According to PBEsol, fluorite-type PtGa2 in Fm-3m (on the lattice of PtAl2) has a bulk modulus B of 143 GPa.

According to PET-MAD-S 1.6 (machine-learned potential), ZnGa2Se4 in Ama2 (+0.5% biaxial strain in the (001) plane) has a volume of 24.4 Å³/atom.

At the PBE level, IrNi3Si4 in R3, no. 146 shows a calculated density of 8.259 g/cm^3, an average distance from each atom to its closest neighbor of 2.386 angstrom, an a-axis length of 6.497 angstrom, a lattice parameter c of 7.930 angstrom and an average of the 13 shortest interatomic distances from the Ir site of 2.655 angstrom.

According to PET-OMat-S (machine-learned potential), Cd2MgS4Sn in P3m1, no. 156 has a volume of 27.2 Å³/atom.

According to PBEsol, CrRh3 in Pm-3m, no. 221 (remark: without LO-TO splitting) has a top zone-centre optical mode of 236 1/cm.

According to WC, ZnSO4 in F-43m has a calculated band gap Eg of 4.49 eV.

At the MACE-MPA-0 (machine-learned potential) level, S8Sn2WZr in C2/m, no. 12 (remark: without LO-TO splitting) shows a top zone-centre optical mode of 315 1/cm.

At the PBEsol level, Ge7Si in Cmm2 (+2% biaxial strain in the (001) plane, other dimensions held) shows an E_strained − E_unstrained of 9.408 meV/atom and a mean in-plane stress σ∥ (positive = tensile) of 3.191 GPa.

At the rev-vdW-DF2 level, CuO6Sn5 in P4mm, no. 99 ((001) biaxial strain, ε = -1.2%) shows a volume of 16.9 Å³/atom.

At the PBEsol0 level, GeSi3 in P3m1 (+1% biaxial strain in the (10-10) plane) shows a calculated band gap Eg of 1.56 eV.

According to PBE+U, a two-dimensional (2D) nanosheet of CoFeO4 (strained +3% along both in-plane axes) (remark: doubtful) has a work function of 6.99 eV.

At the PBE level, AlCu in P4/mmm (-2% biaxial strain in the (110) plane) shows a volume of 13.1 Å³/atom. As measured, unstrained AlCu (C2/m) has a volume of 14.03 Å³/atom (diffraction).

According to PBE, rock salt CSi has a density of electronic states g(E) within roughly 0.2 eV on either side of the Fermi level of 0.138 states/eV per atom.

At the PBE+D3 level, AsPZn3 in Pmm2, no. 25 (at the lattice parameters of Zn3PSb) shows a density of electronic states g(E) within roughly 0.2 eV on either side of the Fermi level of 0.154 states/eV per atom.

According to PBE, PtSi3Ti4 in Pm, no. 6 ([001] axis strained uniaxially by +3%) has an a-axis length of 5.063 angstrom, a lattice constant b of 3.637 angstrom, a lattice parameter c of 6.887 angstrom, a calculated density of 6.164 g/cm^3, an average distance from each atom to its closest neighbor of 2.504 angstrom and a shortest bond length from Pt to its first coordination sphere of 2.425 angstrom.

According to PBEsol, GeO8SiSn2 in Immm, no. 71 has a directionally averaged hole effective mass (harmonic mean) of 1.336 mₑ.